Simulation summary

crystal & symmetry & system & functional & remark & result & experimental value \\
\hline
bixbyite In2O3 & - & Mg substitutional on In paired with a Si substitutional on In & HSE06 hybrid DFT & the host may rearrange around Mg_In–Si_In(+2); the host may rearrange around Mg_In(+1) & pairing energy for Fermi level at the host's own trapped hole's level (isolated defects minus complex) 0.83 eV & - \\
YAgSe2 & P2_12_12_1, #19 & H interstitial, in the growth that favours it most & r²SCAN with HSE06 band edges & - & defect formation energy at the valence band maximum (q = +1) 0.68 eV; defect formation energy at the valence band maximum (q = 0) 2.58 eV; defect formation energy at the valence band maximum (q = -1) 2.91 eV & - \\
WPt6Cu5 & Cmmm, #65 & neutral Pt monovacancy, site 8n at 0 0.17 0.25, Pt-rich & r2SCAN meta-GGA & ends as Cu on Pt's site beside a vacancy of Cu & formation energy 1.52 eV & - \\
Na2AuSb & Cmcm, #63 & Sb self-interstitial & r²SCAN+rVV10 with HSE06 band edges & - & (+/0) CTL above the VBM 0.61 eV; (+/0) CTL below the CBM 0.06 eV & - \\
Sr4SnO6 (10-11) surface & R-3c, #167 & top layer Sr, then O, from the bulk band edges & HSE06 hybrid DFT & - & conduction band minimum below the vacuum level 0.72 eV & - \\
TbZnSn (10-14) surface & P6_3/mmc, #194 & top layer Zn, then Sn & r2SCAN meta-GGA & - & E_vac − EF 4.15 eV & - \\
DyBi2O4I & P4/mmm, #123 & I monovacancy & r²SCAN with HSE06 band edges & 4f levels left out & (+/0) CTL above the VBM 2.17 eV; (+/0) CTL below the CBM 0.00 eV & - \\
CdIn4As4Se & R3m, #160 & Se monovacancy & r²SCAN+rVV10 with HSE06 band edges & - & zero-phonon line (ZPL) for hole capture at q = +1 0.25 eV; reorganisation energy λ for hole capture by a centre of charge +1 0.53 eV; average phonon energy for hole capture in charge state +1 8 meV; lower-bound Huang-Rhys factor for capture of a hole by the defect with charge +1 65.0; classical NMP hole-capture barrier (initial charge state +1) 0.04 eV & - \\
FeGa & R-3m & (02-21) surface, ending in Ga over 2 Fe & r2SCAN meta-GGA & - & E_vac − EF 4.40 eV & - \\
Sr3AlSb3 & Cmce & interstitial Al, in the growth that favours it most & r²SCAN+rVV10 with HSE06 band edges & - & ΔHf (EF = E_VBM + Eg/2) 1.72 eV & - \\
Ta0.25Nb0.75ON & P2_1/c, #14 & substitutionally disordered alloy & HSE06 hybrid DFT & - & energy gap to the conduction band edge at the Γ point 2.93 eV; energy of the lowest conduction band near the k-point (0.42, 0.15, 0.4) above the valence-band top 3.14 eV & - \\
CuN3 & I41/amd & (110) surface, ending in N over CuN, from the bulk band edges & HSE06 hybrid DFT & - & ionization potential (IP) 5.35 eV & - \\
Zr3NiO (001) surface & Cmcm, #63 & top layer a half-occupied layer of O, then Zr & r2SCAN meta-GGA & - & E_vac − EF 3.13 eV & - \\
beta-Si3N4 & P63/m & Si on N's site next to a vacancy of N & HSE06 hybrid DFT & - & (0/2-) CTL above the VBM 3.63 eV; (0/2-) CTL below the CBM 2.15 eV; (2-/3-) CTL above the VBM 5.44 eV; (2-/3-) CTL below the CBM 0.34 eV & - \\
TiMoN2 (010) surface & Pmmn, #59 & top layer a half-occupied layer of N, then TiMo & r2SCAN meta-GGA & - & surface energy γ 3.17 J/m^2 & - \\
LaCuO3 (221) surface & Pm-3m, #221 & top layer a half-occupied layer of CuO2, then LaO & r2SCAN meta-GGA & - & energy of filled surface states above the top of the valence band 0.10 eV; azimuthally averaged tensile surface stress 0.7 N/m & - \\
Nb6Co16Si7 (100) surface & Fm-3m, #225 & top layer 4 Si, then Nb & r2SCAN meta-GGA & - & E_vac − EF 4.55 eV & - \\
ordered GeSe0.5S0.5 (010) surface & Pmc2_1, #26 & top layer Ge, then S & r²SCAN+rVV10 & - & surface energy γ 0.33 J/m^2 & - \\
CuHg2AlTe4 (110) surface & Pmn2_1, #31 & top layer CuTe, then HgTe, from the bulk band edges & HSE06 hybrid DFT & - & conduction band minimum below the vacuum level 4.20 eV & - \\
MnAsS & Pmn21 & (010) surface, ending in S over Mn & r2SCAN meta-GGA & - & on-site magnetic moment μ of the outermost Mn atoms 3.37 μ_B & - \\
MgGa2TeO6 (100) surface & C2/c, #15 & top layer Ga, then O & r2SCAN meta-GGA & - & surface energy γ 1.00 J/m^2 & - \\
ordered W0.5Mo0.5Se2 & P-6m2, #187 & H interstitial, in the growth that favours it most & r²SCAN+rVV10 with HSE06 band edges & further charges may be stable & ΔHf (EF = E_VBM + Eg/2) 1.60 eV & - \\
4H-SiC & - & C-on-Si antisite defect paired with a F interstitial & HSE06 hybrid DFT & the host may rearrange around C_Si–F_i(+1); C_Si–F_i can rearrange into a lower defect & (+/-) CTL above the VBM 1.64 eV; (+/-) CTL below the CBM 1.50 eV & - \\
NbCrGe (0001) surface & P-62m, #189 & top layer Cr3Ge2, then Nb3Ge & r2SCAN meta-GGA & - & E_vac − EF 4.38 eV & - \\
beta-Sr2CrO4 (100) surface & - & top layer O (out of SrO), then Sr, SrO2, Cr, O, O, Cr, SrO2, O, Sr, SrO, SrO, O, Cr, O, O and CrO, from the bulk band edges & r²SCAN+U & - & ionization potential (IP) 3.00 eV & - \\
wurtzite-kesterite Ag2ZnSiS4 & - & Ag vacancy diffusion, ion charge: 1, path: the easiest & r²SCAN on a learned potential's paths & - & barrier height for migration 0.48 eV & - \\
W6Co6C & Fd-3m, #227 & neutral C monovacancy, C-rich & r2SCAN meta-GGA & - & formation energy 2.58 eV & - \\
Ba3Sb4 (130) surface & Fdd2, #43 & top layer Sb, then Sb and 3 Ba, from the bulk band edges & HSE06 hybrid DFT & - & ionization potential (IP) 3.99 eV & - \\
ZnTe & F-43m & Ta on Zn's site & r²SCAN+rVV10 with HSE06 band edges & - & number of unpaired spins in charge state +2 1; number of unpaired spins in charge state +1 2; number of unpaired spins in charge state 0 3 & - \\
ScZr2N2 & Immm & (011) surface, ending in Zr over N & r2SCAN meta-GGA & - & surface energy γ 2.07 J/m^2 & - \\
CaMg3SiN4 & I41/a & self-trapped electron & r2SCAN meta-GGA & no self-trapped carrier was found & self-trapping energy EST 0.00 eV & - \\
Ba3Y2Cu2PtO10 & C2/m & - & r2SCAN meta-GGA & - & V/N 14.4 A^3/atom & volume 14.38 Å³/atom (diffraction) \\